Calculated properties

Formula  Space group  Case  lab value  Functional  Remark  Result
ordered In0.5Ga0.5S0.5Se0.5  P3m1, #156  -  -  GGA-PBE  -  calculated widest gap near the Fermi level 0.661 eV; calculated gap between filled and empty levels 0.661 eV
(100) ordered W0.5Mo0.5N surface  Imm2, #44  7.1 Å thick layer  -  rev-vdW-DF2  -  work function 4.70 eV
double perovskite Ba2MnMoO6  -  -  ordered moment = 4.04 μB (cubic rock-salt-ordered double perovskite, powder, for Mn, neutron diffraction)  LAK  -  density of states within about 0.4 eV of the Fermi level 0.079 states/eV per atom; largest spin moment on one atom 4.463 μB
BaAg2As2  I4/mmm, #139  -  a = 4.603, c = 10.867 Å (single crystal, 295 K, single-crystal and powder X-ray diffraction)  GGA-PBE  -  lattice constant a 4.582 Å; lattice constant c 11.42 Å
CrGaO3  R32, #155  -  -  GGA-PBEsol  -  largest spin moment on one atom 2.646 μB
PdNi3  Pmmn, #59  -  -  GGA-PBEsol  -  density of states within about 0.2 eV of the Fermi level 1.933 states/eV per atom; spin polarisation near the Fermi level -82.69 %; largest spin moment on one atom 0.693 μB
MgSiO3  Imm2, #44  -  MgSiO3 (enstatite, Pbca): band gap = 8.8 eV (300 K, normal-incidence specular reflectance)  B3LYP  -  calculated widest gap near the Fermi level 6.665 eV; calculated gap between filled and empty levels 6.665 eV
ZrTiN2  P-6m2  (11-20) surface, 9.1 Å film  -  GGA-PBEsol  -  density of states within about 0.2 eV of the Fermi level 0.538 states/eV per atom
(11-20) VNbC2 surface  P-6m2, #187  5.9 Å thick layer  -  r2SCAN meta-GGA  -  density of states within about 0.2 eV of the Fermi level 0.466 states/eV per atom; spin polarisation near the Fermi level 21.22 %; largest spin moment on one atom 0.716 μB
HfThSi2O8  I-4m2, #119  fluorine at the oxygen position (F_{O}) (site 1 of 2), sublattice concentration 1/24  -  HSEsol  -  calculated widest gap near the Fermi level 5.007 eV; calculated gap between filled and empty levels 1.359 eV; net spin moment of the cell 1 μB; largest spin moment on one atom 0.237 μB
SnSb2Te4  R-3m, #166  free-standing 2D crystal, 1L  -  r2SCAN meta-GGA  -  ionization potential 4.92 eV
SnC  P63mc  neutral Sn-on-C antisite (site 1 of 3), 48-atom cell, Sn-rich  -  GGA-PBEsol  -  formation energy 4.55 eV
CoNiSi4  R-3m, #166  neutral cobalt vacancy (V_{Co}), relative to the pure elements, supercell of 24 atoms  -  GGA-PBE  -  formation energy 2.93 eV
(010) ordered Zr0.5Ti0.5Si2 surface  Amm2, #38  3.6 Å thick layer  -  GGA-PBEsol  -  surface energy 2.24 J/m2
CdHg2SeTe2  P3m1, #156  antimony at the selenium position (Sb_{Se}), sublattice concentration 1/4  -  PBE+D3  doubtful: it includes the strain energy of another functional's geometry  substitution energy 1.16 eV
L10 PdPt  -  neutral oxygen in an interstitial position (O_{i}), 32-atom supercell, Pt-rich conditions  -  SevenNet-l3i5 (machine-learned potential)  -  formation energy 0.72 eV
HfSi3O8  Immm, #71  -  -  GGA-PBEsol  -  volume 9.0 Å³/atom
MoSeTe  P63mc  neutral Mo-on-Te antisite, 24-atom cell, from the pure elements  -  MACE-MPA-0 (machine-learned potential)  doubtful: it includes the strain energy of another functional's geometry  formation energy 3.02 eV
Pb2SnTiO6  R3m, #160  -  -  r2SCAN meta-GGA  -  calculated widest gap near the Fermi level 2.980 eV; calculated gap between filled and empty levels 2.980 eV
(100) Pd4S surface  P-421c, #114  7.6 Å thick layer  -  GGA-PBE  -  calculated band gap 0.00 eV
W2C  Pbcn  (001) surface, 7.8 Å film  W2C (phase not stated): work function = 4.58 eV (Richardson constant 190 A/cm2K2)  GGA-PBE  -  work function 3.92 eV
(001) α-MoSi2 surface  I4/mmm, #139  15.6 Å thick layer  MoSi2 (I4/mmm): work function = 4.73 eV  DFT-LDA  -  work function 4.55 eV
(11-20) wurtzite CdTe surface  P63mc, #186  11.7 Å thick layer  CdTe (F-43m): ionisation energy = 5.8 eV  GGA-PBE  -  ionization potential 5.37 eV
double perovskite LiSr2ReO6  I4/m, #87  -  -  GGA-PBE  doubtful: it includes the strain energy of another functional's geometry  formation energy -2.45 eV/atom
monoclinic Li2ZrO3  C2/c  (010) surface, 9.1 Å film  -  r2SCAN meta-GGA  -  ionization potential 5.69 eV
AlB3P4  P-43m  -  -  SCAN  -  formation energy -0.29 eV/atom
PbTiSb2  R3m, #160  neutral antisite titanium on the lead sublattice (Ti_{Pb}), relative to the pure elements, supercell of 28 atoms  -  GGA-PBE  -  formation energy 0.47 eV
(10-10) Pb3S2Se surface  P-3m1, #164  3.7 Å thick layer  -  TPSS  -  electron affinity 3.40 eV
(001) Ru2Si surface  Pnma, #62  7.4 Å thick layer  -  GGA-PBEsol  -  density of states within about 0.2 eV of the Fermi level 0.977 states/eV per atom
WTe2  Pmn21, #31  -  -  optB88-vdW  -  density of states within about 0.4 eV of the Fermi level 0.288 states/eV per atom
ordered Ta0.5Nb0.5C  P4/mmm, #123  -  -  GGA-PBEsol  without LO-TO splitting  highest zone-center phonon 612 cm-1
ordered Sn0.75Ge0.25O  -  free-standing 2D crystal  -  GGA-PBEsol  -  mean distance to the nearest neighbour 2.036 Å; height between the outermost atoms 2.683 Å; mean distance from Ge to its 3 nearest neighbours 1.946 Å